First-principles data

According to DFT-HSE06, CaNiSi2 (Cmmm) has a B_0 of 102 GPa.
According to DFT-r2SCAN, Cs4Au2PBi (Amm2) has a B_0 of 16 GPa.
According to DFT-PBEsol, Y8Fe2InGa5 (I4/mmm) has a B_0 of 71 GPa.
When VSi2 (P6222) is measured, the bulk modulus is 167.2 GPa (single crystal, Hill average of measured single-crystal elastic constants). At the MACE-MPA-0 (machine-learned potential) level, VSi2 (I4/mmm) shows a B_0 of 193 GPa.
According to SevenNet-l3i5 (machine-learned potential), Pd2AgCu2In (P-6m2) has a B_0 of 127 GPa.
According to EAM (force field), Cu5Al4 (I4/mmm) has a B_0 of 168 GPa.
At the DFT-PBEsol level, MnIrCoPb (F-43m) (on the lattice of MnIrCoGe) shows a B_0 of 393 GPa.
At the PET-OMat-S (machine-learned potential) level, Mo2V2FeCoGa2 (P-4m2) shows a B_0 of 173 GPa.
According to DFT-PBEsol, Ag2TiN2 (P-3m1) has a B_0 of 168 GPa.
According to PET-OMat-S (machine-learned potential), PdCu2Li2 (R-3m) has a B_0 of 72 GPa.
According to MACE-MPA-0 (machine-learned potential), La3O (R-3c) has a B_0 of 47 GPa.
According to DFT-r2SCAN, HfFeRhAl (F-43m) has a B_0 of 203 GPa.
At the MACE-MPA-0 (machine-learned potential) level, Ru3Mo4 (I4/mmm) (remark: doubtful: it relaxed to a cell whose proportions differ from the given one's by over 8%) shows a B_0 of 266 GPa.
At the r2SCAN+rVV10 level, TiSnS2Se2 (P-3m1) shows a B_0 of 36 GPa.
At the PET-OMat-S (machine-learned potential) level, TiTa15 (Pm-3m) shows a B_0 of 182 GPa.
At the DFT-PBEsol level, Hf3Zr2NbN6 (P3m1) shows a B_0 of 282 GPa.